First-principles data

Task: estimate the PBEsol result for a neutral Zr-site vacancy in C15 ZrZn2 (calculated in a cell of 24 atoms) (remark: doubtful).
Answer: density of states within about 0.4 eV of the Fermi level 0.745 states/eV per atom

Q: What does r2SCAN+D3(BJ) give for a 2D slab of TaWS2Te2 (Cm, monoclinic) (2L)?
A: The cleavage energy is 0.5 J/m2.

Task: estimate the SevenNet-0 (machine-learned potential) result for a neutral Ba vacancy in Ba2OS (R-3m) (28-atom cell, from the pure elements).
Answer: formation energy 5.1 eV

Q: What does revPBE give for a Te dopant on an I site (next to 3 Ni) in a sheet of FeNiI4 (dopant: Te, 6.25%)?
A: The work function is 4.7 eV.

Task: estimate the PBEsol result for CdZnO2 (Cmmm, orthorhombic).
Answer: volume 15 Å³/atom

Task: estimate the PBE0 result for GeO2 (Cmmm, orthorhombic) (biaxially strained by +0.75% in the (110) plane).
Answer: calculated widest gap near the Fermi level 3.601 eV and calculated gap between filled and empty levels 3.601 eV
Experiment gives unstrained GeO2 (rutile, P42/mnm) a band gap of 4.68 eV (10 K, optical absorption).

Task: estimate the WC result for a (001)-oriented film of LiZn (ca. 7 Å thick, outermost lithium exchanged for cadmium).
Answer: calculated band gap 0.0 eV

Q: What does PBE give for the (100) facet of SrCu2Ge2 (I4/mmm, tetragonal) (film thickness 4.2 Å)?
A: The work function is 3.6 eV.

Q: What does LAK give for an In dopant on a Ge site in a sheet of GeS2 (dopant: In, 25%)?
A: The work function is 6.5 eV.

Q: What does HSE06@PBE give for the (11-20) facet of KMgAs (P63mc, hexagonal) (film thickness 4.5 Å)?
A: The calculated smallest direct gap is 1.596 eV.

Q: What does r2SCAN give for a Cr dopant on a Fe site in MnFeNi (P3m1, trigonal) (dopant: Cr, 25%)?
A: The density of states within about 0.4 eV of the Fermi level is 1.198 states/eV per atom.

Task: estimate the PET-OMat-S (machine-learned potential) result for Li2Zn2PAs (R3m, rhombohedral).
Answer: shear modulus (Hill average) 49.81 GPa, Young's modulus (Hill average) 116.6 GPa, elastic constant C11 125.9 GPa, elastic constant C12 26.08 GPa, elastic constant C13 23.53 GPa and elastic constant C33 132.8 GPa

Task: estimate the PBEsol result for TaNbP4 (Cm).
Answer: lattice constant a 8.822 Å, lattice constant b 3.245 Å, lattice constant c 7.479 Å, density 7.061 g/cm³, mean distance to the nearest neighbour 2.446 Å and β of the conventional cell 119.1 °

Q: What does MEAM (force field) give for the (110) facet of bcc Fe (film thickness 11.8 Å)?
A: The surface energy is 2.3 J/m2.
In the lab, Fe (Im-3m) shows a mean surface energy of 2.1 J/m² (generally measured just below the melting point).

Task: estimate the PBE result for the (100) facet of RuVO4 (Cmmm, orthorhombic) (film thickness 13.0 Å).
Answer: calculated band gap 0.0 eV

Task: estimate the PBE0 result for a neutral In-site vacancy in 2H-CuInO2 (P63/mmc, hexagonal) (calculated in a cell of 32 atoms).
Answer: calculated widest gap near the Fermi level 0.782 eV, calculated gap between filled and empty levels 0.000 eV, net spin moment of the cell 3 μB and largest spin moment on one atom 0.303 μB

Q: What does MACE-MPA-0 (machine-learned potential) give for the (100) facet of NiB (Cmcm, orthorhombic) (film thickness 4.3 Å)?
A: The surface energy is 2.4 J/m2.

Task: estimate the LAK result for TlAg3Se2 (C2/m, monoclinic).
Answer: formation energy -0.3 eV/atom
Experiment gives TlAg3Se2 (phase not stated) a formation enthalpy of -116.8 kJ/mol (298 K, EMF).

Task: estimate the rSCAN result for NaLi3I4 (Pm-3m, cubic) (remark: doubtful: it includes the strain energy of another functional's geometry).
Answer: energy of mixing from NaI and LiI in the Fm-3m structure 15.24 meV/atom

Q: What does HSE06@PBE give for the (100) facet of MgTaNbO6 (P-421m, tetragonal) (film thickness 4.7 Å)?
A: The ionization potential is 9.2 eV.

Q: What does PBEsol give for MgZn5S6 (P31m)?
A: The density is 3.803 g/cm³, the mean distance to the nearest neighbour is 2.329 Å, the lattice constant a is 6.621 Å, the lattice constant c is 6.253 Å, the mean distance from Zn to its 4 nearest neighbours is 2.325 Å and the mean distance from Mg to its 4 nearest neighbours is 2.431 Å.

Task: estimate the SevenNet-0 (machine-learned potential) result for Nb6AlIn (Pm-3).
Answer: volume 18 Å³/atom

Q: What does r2SCAN give for the (001) facet of α-cristobalite SiO2 (film thickness 15.5 Å)?
A: The ionization potential is 8.2 eV.
Experiment gives SiO2 (amorphous) an ionisation energy of 9.4 eV.

Q: What does PBE give for Bi substituting for Cd in fluorite CdF2 (Fm-3m) (1 in 8)?
A: The lattice constant a is 5.559 Å, the mean distance from the doped site to its 8 nearest neighbours is 2.374 Å and the change in volume per atom is 4.397 %.

Task: estimate the WC result for anti-rutile Ti2N.
Answer: density of states within about 0.2 eV of the Fermi level 0.496 states/eV per atom

Task: estimate the r2SCAN result for wurtzite AlP (P63mc, hexagonal).
Answer: calculated widest gap near the Fermi level 2.297 eV and calculated gap between filled and empty levels 2.297 eV
Experiment gives AlP (F-43m) a band gap of 2.42 eV (298 K).

Task: estimate the PBE result for In6Sb3PAs2 (P3m1, trigonal) (remark: doubtful: the cell and its end members may not have kept one structure).
Answer: energy of mixing from In3P2As and In3Sb2As in the P3m1 structure 18.70 meV/atom

Task: estimate the PBEsol result for the (110) facet of NiCu2 (Fm-3m, cubic) (film thickness 11.4 Å).
Answer: mean distance to the nearest neighbour 2.333 Å, distance between the film's outermost nuclei 9.819 Å and shortest distance between two atoms 2.319 Å

Task: estimate the HSE06@PBE result for the (010) facet of Sr2CN2Cl2 (C2/m, monoclinic) (film thickness 6.3 Å).
Answer: electron affinity 1.3 eV

Q: What does PBEsol give for RuAsN (Pmn21, orthorhombic)?
A: The volume is 12 Å³/atom.

Task: estimate the RPBE result for the (11-20) surface of wurtzite AlSb (P63mc) (10.9 Å film).
Answer: ionization potential 4.9 eV
Experiment gives AlSb (F-43m) an ionisation energy of 5.2 eV.

Q: What does LDA give for the (11-20) surface of MgBe2As2 (P-3m1) (7.5 Å film)?
A: The ionization potential is 5.0 eV.